DFT results

OFR2 gives Ag$_2$F$_2$SeSr$_2$Te (No. 99) a calculated band gap of 1.21 eV.
MS2 predicts that the Cr-Rh-Ga compound CrRhGa (No. 156) has a calculated band gap of 0.00 eV.
r²SCAN+D3(BJ) predicts that CH$_6$N$_3$O$_4$Re (No. 2) has a calculated band gap of 3.77 eV.
evGW0@r²SCAN gives C$_4$H$_4$Cl$_2$ (No. 2) a calculated band gap of 5.67 eV.
TASK predicts that lanthanum copper oxide (LaCuO$_3$) (No. 167) ((0001)-plane biaxial strain: -0.5%) has a calculated band gap of 0.00 eV.
r²SCAN-L gives GeMgO$_6$Te (No. 149) (at the lattice parameters of CdGeTeO$_6$) a calculated band gap of 2.49 eV.
vdW-DF-cx predicts that the In-Sn compound In$_2$Sn$_7$ (No. 162) has a calculated band gap of 0.00 eV.
r²SCAN+rVV10 gives the Nb-Mo-Sn compound Nb$_5$MoSn$_2$ (No. 115) a calculated band gap of 0.00 eV.
vdW-DF3-opt1 predicts that Ru5RhAl6 (Cmmm) has a calculated band gap of 0.00 eV.
HSE06+D3(BJ) predicts that S$_2$Se$_2$SnW (No. 160) (remark: doubtful) has a calculated band gap of 0.24 eV.
DFT (PBEsol) gives the Ni-Ag-In compound Ni$_3$AgIn$_4$ (No. 229) (+2.25% shear deformation between [001] and [110]) a calculated band gap of 0.00 eV.
OFR2 gives bismuth disulfide (BiS$_2$) (No. 12) a calculated band gap of 1.14 eV. In the lab, it shows an optical gap of 1.1 eV (at an unstated temperature, by UV-Vis-NIR spectroscopy).
r2SCAN meta-GGA predicts that ordered CdSe$_{0.125}$Te$_{0.875}$ (No. 25) has a calculated band gap of 1.02 eV.
DFT-LDA gives HfWMn4 (P-3m1) a calculated band gap of 0.00 eV.
HSE06+D3(BJ) predicts that C$_{14}$H$_{20}$AuF$_{12}$N$_2$O$_2$ (No. 13) (remark: doubtful: the cells may be in different spin or electronic states, so their differences needn't come from the stated change) has a calculated band gap of 0.00 eV.
HSE06 hybrid DFT predicts that yttrium indium aluminum nitride (YIn$_2$AlN$_4$) (No. 139) has a calculated band gap of 1.22 eV.
rMS-RPBEl predicts that O$_6$SeY$_2$ (No. 121) has a calculated band gap of 3.98 eV.
HSE06 hybrid DFT gives LaNi2Si2N (P4/mmm) a calculated band gap of 0.00 eV.
HSE06 hybrid DFT predicts that ReO3-type iron trifluoride (No. 221) (↑↑ spin arrangement) (remark: doubtful) has a calculated band gap of 3.65 eV.
HSE12s gives As$_4$Ni$_2$Pd$_2$TiZr$_2$ (No. 6) a calculated band gap of 0.00 eV.
DFT (PBEsol) gives Ba3Zn2Pb2Si2 (Cm) a calculated band gap of 0.00 eV.
vdW-DF2 gives Hf5Cd4Al (P4/mmm) (+0.5% biaxial strain in the (001) plane) a calculated band gap of 0.00 eV.
r²SCAN+D3(BJ) predicts that ordered In$_{0.125}$Ga$_{0.875}$Se$_{0.625}$S$_{0.375}$ (No. 156) (under 4.5 GPa) has a calculated band gap of 1.15 eV.
BEEF-vdW gives molybdenum disulphide (MoS$_2$) (No. 186) a calculated band gap of 0.00 eV.
HSE12s gives the Ti-Ru-Rh-Al compound TiRuRhAl (No. 216) a calculated band gap of 0.53 eV.
r2SCAN meta-GGA gives the Ta-Ru-Au compound TaRu$_4$Au (No. 216) (at the lattice parameters of TaFe$_4$Au) a calculated band gap of 0.00 eV.
SCAN gives the Co-Al compound CoAl$_2$ (No. 225) a calculated band gap of 0.00 eV.
HSE06+D3(BJ) predicts that C$_{16}$H$_{24}$B$_2$P$_2$ (No. 2) has a calculated band gap of 5.03 eV.
DFT (PBEsol) predicts that CCl$_6$SeSr$_6$ (No. 123) has a calculated band gap of 0.00 eV.
r²SCAN+rVV10+SOC predicts that CTe2 (P42/mnm) has a calculated band gap of 0.65 eV.
GW (G0W0 from HSE06) predicts that GeCl3 (R-3) has a calculated band gap of 7.06 eV.
HSE06 hybrid DFT predicts that lutetium scandium iridium oxide (Lu$_4$Sc$_2$IrO$_{12}$) (No. 1) has a calculated band gap of 1.97 eV.